crystal & space group & theory & remark & result & experimental value \\
\hline
In₂PdNi intermetallic & No. 123 & hybrid DFT (HSE06) & - & heat of formation -0.4 eV atom⁻¹ & - \\
lithium strontium arsenide (LiSrAs) & No. 187 & DFT-PBEsol & - & mean atomic volume 23 Å^3/atom & LiSrAs (Pnma): volume 23.13 Å³/atom (295 K, diffraction) \\
PbMg₄S₃Se₂ & No. 12 & hybrid DFT (HSE06) & doubtful: it includes the strain energy of another functional's geometry & heat of formation -1.3 eV atom⁻¹ & - \\
SnGeSi & No. 156 & DFT (r2SCAN) & - & mean atomic volume 26 Å^3/atom & - \\